How well do first-principles methods describe Ba4TiP4 (P-43n)?

Volume. Calculations give 31.72 Å³/atom with r2SCAN+rVV10, 32.18 Å³/atom with DFT (r2SCAN) and 31.92 Å³/atom with hybrid DFT (HSE06). Experiment gives 31.70 Å³/atom (diffraction).